orthorhombic BaCa (Cmmm, No. 65), in the unit cell of BaSr by DFT-PBEsol => electron-phonon resistivity at 300 K 58.9 uOhm cm
monoclinic ZrTaSi2 (P21/m, No. 11) by DFT-r2SCAN => electron-phonon resistivity at 300 K 35.7 uOhm cm
orthorhombic Ta2ZrN3 (Ima2, No. 46) by DFT-PBEsol => electron-phonon resistivity at 300 K 30.3 uOhm cm
tetragonal BaAgO2 (P4/mmm, No. 123) by DFT-PBEsol => electron-phonon resistivity at 300 K 19.6 uOhm cm
cubic HfCuZn2 (F-43m, No. 216) by DFT-PBEsol => electron-phonon resistivity at 300 K 16.6 uOhm cm
tetragonal TaAu3Zn2 (P4/mmm, No. 123), in the unit cell of TaCu3Zn2 by DFT-r2SCAN => electron-phonon resistivity at 300 K 6.0 uOhm cm
hexagonal WCoP (P-62m, No. 189) by DFT-PBEsol => electron-phonon resistivity at 300 K 58.7 uOhm cm
orthorhombic Ru3Ir (Pmm2, No. 25), in the unit cell of Ru3Ni by DFT-r2SCAN => electron-phonon resistivity at 300 K 5.5 uOhm cm
tetragonal CaHfNbIr2 (I-4m2, No. 119) by DFT-PBEsol => electron-phonon resistivity at 300 K 26.7 uOhm cm
hexagonal TiRu3 (P63/mmc, No. 194) by DFT-PBEsol => electron-phonon resistivity at 300 K 38.7 uOhm cm
alpha-Rh2As by DFT-r2SCAN => electron-phonon resistivity at 300 K 4.5 uOhm cm
TiP-type zirconium monoarsenide (P63/mmc, No. 194), at 2.5 GPa by DFT-r2SCAN => electron-phonon resistivity at 300 K 34.0 uOhm cm [lab value: ZrAs (P63/mmc) at ambient pressure: resistivity 393 μΩ cm (powder, 300 K, four-lead)]
trigonal TiNbP2 (P-3m1, No. 164), in the unit cell of TiWP2 by DFT-r2SCAN => electron-phonon resistivity at 300 K 26.1 uOhm cm
ZrWSi (Ima2) by DFT-PBEsol => electron-phonon resistivity at 300 K 44.4 uOhm cm
trigonal VMo2SiC4 (P3m1, No. 156) by DFT-r2SCAN => electron-phonon resistivity at 300 K 65.9 uOhm cm
rhombohedral titanium(III) nitride (TiN) (R3m, No. 160) by DFT-PBEsol (remark: doubtful) => electron-phonon resistivity at 300 K 37.3 uOhm cm [lab value: TiN (rock-salt, Fm-3m): resistivity 25 μΩ cm]
PdCoO2 delafossite, +0.5% uniaxial strain parallel to [0001] by DFT-r2SCAN => electron-phonon resistivity at 300 K 4.9 uOhm cm [lab value: unstrained PdCoO2 (R-3m): resistivity 3.05 μΩ cm (in the basal plane, 295 K, ion-beam-patterned bars)]
tetragonal V2NiCu (P4/mmm, No. 123) by DFT-r2SCAN => electron-phonon resistivity at 300 K 18.8 uOhm cm
Rh3Al5 (P-6m2) by DFT-r2SCAN => electron-phonon resistivity at 300 K 12.4 uOhm cm
tetragonal Cu2In (P4/nmm, No. 129) by DFT-r2SCAN => electron-phonon resistivity at 300 K 5.4 uOhm cm
orthorhombic CaScNi2Al4 (Amm2, No. 38) by DFT-r2SCAN => electron-phonon resistivity at 300 K 22.5 uOhm cm
orthorhombic MoNbNi (Ima2, No. 46) by DFT-r2SCAN => electron-phonon resistivity at 300 K 64.5 uOhm cm
tetragonal HfTaCd (P4/nmm, No. 129), in the unit cell of HfTaAg by DFT-r2SCAN => electron-phonon resistivity at 300 K 37.4 uOhm cm
orthorhombic La2LuNi2 (Cmmm, No. 65) by DFT-PBEsol => electron-phonon resistivity at 300 K 67.6 uOhm cm